Computed values

HfZr₂GeO₈ in P2/m by RPBE (remark: doubtful: it includes the strain energy of another functional's geometry) → ΔHf -2.67 eV atom⁻¹
Ge₆S₅Se in Amm2, external pressure of 1 GPa by GGA-PBEsol → a-axis lattice constant 11.41 angstrom, b-axis lattice constant 3.816 angstrom, lattice constant c 10.52 angstrom, crystallographic density Dx 4.893 g/cm³, mean distance to the closest neighbouring atom 2.403 angstrom, average distance from the Ge site to its 5 nearest neighbors 2.640 angstrom
ZnSn₃O₄ in P4mm by LDA → electron effective mass m* 0.52 m_e
PtTe2 in P-3m1 by LDA → V/N 23.8 A^3/atom [expt.: volume = 24.43 Å³/atom (diffraction)]
CuHg₃S₄ in Pmm2, biaxially strained by +1% in the (010) plane by GGA-PBEsol → D(E) averaged from about 0.2 eV below to about 0.2 eV above EF 0.407 states/eV per atom, E_strain 1.189 meV atom⁻¹, average in-plane stress (σxx + σyy)/2 (tensile > 0) 0.886 GPa
MgZnO2 in P3m1, +1% biaxial strain in the (0001) plane by revPBE → E_strain 1.249 meV atom⁻¹, average in-plane stress (σxx + σyy)/2 (tensile > 0) 1.613 GPa
CuScO₂ in P3m1, lattice fixed to that of CuGaO₂ by GGA-PBE (remark: doubtful) → D(E) averaged from about 0.2 eV below to about 0.2 eV above EF 0.196 states/eV per atom
ordered Ga₀.₅Al₀.₅As₀.₅Sb₀.₅ in R3m, biaxially strained by -1% in the (0001) plane by PET-MAD-S 1.6+D3(BJ) (machine-learned potential) → E_strain 2.210 meV atom⁻¹, average in-plane stress (σxx + σyy)/2 (tensile > 0) -1.401 GPa
ordered PbS₀.₅Se₀.₅ in R-3m by r²SCAN → ΔHf -0.68 eV atom⁻¹
pyrite-type HAlO₂, +0.8% [001] uniaxial strain by GGA-PBEsol → harmonic mean of the directional hole effective masses 1.075 m_e, E_strain 0.480 meV atom⁻¹, uniaxial normal stress (compression negative) 3.140 GPa
InGaAl2O6 in Cm, +4.5% biaxial strain in the (100) plane by GGA-PBEsol → electron effective mass m* 0.28 m_e
ordered In₀.₇₅Ga₀.₂₅Te₀.₅Se₀.₅ in P3m1, biaxially strained by +1% in the (0001) plane by PET-OMAD-S+D3(BJ) (machine-learned potential) → E_strain 1.399 meV atom⁻¹, average in-plane stress (σxx + σyy)/2 (tensile > 0) 0.746 GPa
Re2N in P63/mmc by PET-MAD-S 1.6 (machine-learned potential) → V/N 11.4 A^3/atom
Ga₂AlAsSb₂ in Imm2 by GGA-PBE → Hill-averaged shear modulus GH 31.47 GPa, E_VRH 78.44 GPa, νH 0.246, Vickers hardness predicted by an empirical model 4.752 GPa, polycrystalline longitudinal elastic wave velocity vl 4.401 km s⁻¹, polycrystalline shear wave velocity 2.554 km s⁻¹
Cd₃MgZn₂O₆ in P31m by LDA (remark: doubtful: the gap is so narrow that the bands may be inverted) → electron effective mass m* 0.09 m_e
ordered Hf₀.₇₅Ti₀.₂₅C in Pmmm by r²SCAN → D(E) averaged from about 0.2 eV below to about 0.2 eV above EF 0.122 states/eV per atom